{"formula": "Bi2CuZr6", "sg": "No. 189", "xc": "SevenNet-0 (machine-learned potential)", "remark": "without LO-TO splitting", "maximum zone-center phonon frequency (no LO-TO splitting) [1/cm]": 206}
{"formula": "CuMo", "sg": "No. 166", "xc": "HISS", "average DOS within approximately ±0.2 eV of the Fermi level [states/eV per atom]": 0.560, "average v_F [10⁵ m/s]": 7.662}
{"formula": "Be4CsAs3", "sg": "No. 123", "case": "+1.5% [001] uniaxial strain", "xc": "HSE06", "mean strain normal to the load axis [%]": -0.208}
{"formula": "CuRbC2", "sg": "No. 123", "xc": "HSE06", "volume per atom [Å3/atom]": 25.9, "expt.": "volume = 24.47 Å³/atom (diffraction)"}
{"formula": "Ni4PdCoPt2Si4", "sg": "No. 38", "xc": "r2SCAN+SOC", "theoretical energy gap [eV]": 0.00}
{"formula": "GaIn3P3Sb", "sg": "No. 38", "xc": "M08-HX", "theoretical lowest direct band-gap energy E_dir [eV]": 2.937}
{"formula": "Au2ScYSi2", "sg": "No. 156", "case": "at 4 gigapascals", "xc": "WC", "average DOS within approximately ±0.2 eV of the Fermi level [states/eV per atom]": 0.444}
{"formula": "Al9NbTi2", "sg": "No. 12", "case": "(001) biaxial strain, ε = +3%", "xc": "LDA", "theoretical energy gap [eV]": 0.00}
{"formula": "Pb2GeMgTe4", "sg": "No. 65", "xc": "PBEsol", "theoretical energy gap [eV]": 0.00}
{"formula": "Ag2ScNaCl6", "sg": "No. 146", "case": "at 1.5 gigapascals", "xc": "optPBE-vdW", "remark": "doubtful", "electron band mass [m_0]": 2.35}
{"formula": "BaCa2Sn", "sg": "Cmcm", "case": "+1.6% biaxial strain in the (001) plane, other dimensions held", "xc": "HSE06", "theoretical energy gap [eV]": 0.00}
{"formula": "C5H5NO3S", "sg": "No. 14", "xc": "TASK", "electron band mass [m_0]": 2.45}